First-principles data

We ran r2SCAN on Li2NbOsO6 [R3] and found that its magnetic moment is 0.30 μB/atom.
When NaW2O4 [Fd-3m] is calculated with WC (remark: doubtful: it includes the strain energy of another functional's geometry), the formation energy is -1.45 eV/atom.
When ordered Cd0.5Zn0.5S [No. 115] (on the lattice of CdZnSe2) is calculated with PBEsol, the bulk modulus is 35 GPa.
We ran HSE06@PBE on Ba2OS [No. 166] (-1% biaxial strain in the (0001) plane) and found that its theoretical band gap is 2.96 eV.
We ran PBEsol on YScIn2N4 [R-3m] (remark: doubtful) and found that its electron effective mass is 0.20 m_e.
We ran PBEsol on D019 Ti3Ga [P63/mmc] (+0.75% uniaxial strain along [11-20]) and found that its theoretical band gap is 0.00 eV.
When ordered Sn0.5Ge2.5C [No. 156] is calculated with GFN1-xTB (tight binding), the theoretical band gap is 0.00 eV.
We ran PBEsol on TiTaNbN3 [No. 25] (-1% uniaxial strain along [001]) and found that its density of states within about 0.4 eV of the Fermi level is 0.431 states/eV per atom, its energy relative to the unstrained cell is 1.622 meV/atom and its uniaxial stress, positive in tension is -4.718 GPa.
We ran PBE on rock-salt germanium carbide (remark: doubtful: it includes the strain energy of another functional's geometry) and found that its formation energy is 1.21 eV/atom.
We ran PBE on NiW2 [No. 225] and found that its formation energy is 0.78 eV/atom.
We ran PBE on Zn5HgTe6 [No. 156] (on the lattice of Cd5HgTe6) and found that its mean distance to the nearest neighbour is 2.846 Å and its mean distance from the Zn site to its 4 nearest neighbours is 2.853 Å.
We ran PBE on neodymium aluminate perovskite [No. 167] and found that its largest spin moment on one atom is 2.830 μB.
When tetragonal molybdenum monoboride (-1.2% biaxial strain in the (110) plane) is calculated with PET-OMAD-S (machine-learned potential), the energy relative to the unstrained cell is 5.733 meV/atom and the mean in-plane stress, positive in tension is -7.856 GPa.
When an ultrathin sheet of indium monosulfide (+2.4% uniaxial strain along a shortest lattice vector) is calculated with AM05, the electron affinity is 4.51 eV.
When a sheet of GeSSe is calculated with HSE06 (remark: doubtful), the electron affinity is 5.32 eV.
We ran GFN1-xTB (tight binding) on ScGa3O6 [No. 146] (+2.25% uniaxial strain along [11-20]) and found that its volume is 10.2 Å³/atom.
We ran LDA on CdI2-type ferrous iodide and found that its density of states within about 0.2 eV of the Fermi level is 1.262 states/eV per atom, its mean Fermi velocity is 0.857 10⁵ m/s, its spin polarisation near the Fermi level is -97.96 % and its largest spin moment on one atom is 3.234 μB. Experimentally, it has an ordered moment of 3.7 μB (for Fe).
When Au2PdSn [Fm-3m] is calculated with r2SCAN, the formation energy is -0.11 eV/atom.
We ran PW91 on CSi2O6 [No. 21] and found that its volume is 11.8 Å³/atom.
When ordered In0.25Ga0.25Al0.5P [No. 156] is calculated with LDA, the bulk modulus is 84 GPa.
When LiHgP [No. 216] (+3% biaxial strain in the (111) plane) is calculated with r2SCAN+D3(BJ), the energy relative to the unstrained cell is 12.72 meV/atom and the mean in-plane stress, positive in tension is 3.493 GPa.
We ran PBEsol on zinc tin nitride [No. 187] (+2% uniaxial strain along [1-100], other dimensions held) (remark: doubtful) and found that its density of states within about 0.2 eV of the Fermi level is 0.116 states/eV per atom.
We ran HSE06@PBE on ordered AlP0.75As0.25 [No. 38] and found that its theoretical smallest direct gap is 2.136 eV.
When TaVSe5 [No. 107] (at 3 GPa) is calculated with PBEsol, the lattice constant a is 6.568 Å, the lattice constant c is 10.94 Å, the density is 4.411 g/cm³, the mean distance to the nearest neighbour is 2.288 Å, the shortest distance from Ta to its first shell of neighbours is 2.317 Å and the longest distance from Ta to its first shell of neighbours is 2.423 Å.
When ordered Sn0.25Si0.75O2 [No. 12] (+0.5% biaxial strain in the (100) plane) is calculated with rigid-ion Morse (force field), the volume is 9.2 Å³/atom.
We ran PBEsol on ordered NbSe0.5S0.5 [No. 187] and found that its formation energy is -0.89 eV/atom.
We ran PBEsol on YGa3O6 [R3] (-2% biaxial strain in the (0001) plane) (remark: doubtful: it includes the strain energy of another functional's geometry) and found that its energy relative to the unstrained cell is -0.054 meV/atom.
We ran PBE+U on KV8O13 [No. 1] and found that its lattice constant a is 6.551 Å, its lattice constant b is 6.583 Å and its lattice constant c is 6.594 Å.
We ran PET-OMat-S (machine-learned potential) on CoPd2Au2Cu [No. 6] (+2% biaxial strain in the (001) plane) and found that its energy relative to the unstrained cell is 7.781 meV/atom and its mean in-plane stress, positive in tension is 3.899 GPa.
When ordered Zr0.5Ti0.5N [No. 123] is calculated with PBE (remark: doubtful: it includes the strain energy of another functional's geometry), the energy relative to the P-6m2 structure is -58.66 meV/atom.
We ran r2SCAN on ordered Mg0.25Hg0.75Te [No. 6] and found that its density is 6.719 g/cm³, its mean distance to the nearest neighbour is 2.822 Å, its lattice constant a is 7.584 Å, its lattice constant b is 4.637 Å, its lattice constant c is 7.986 Å and its β of the conventional cell is 90.01 °.
We ran PBEsol on TaC [P-62m] and found that its volume is 11.9 Å³/atom. Experiment gives TaC (Fm-3m) a volume of 11.04 Å³/atom (diffraction).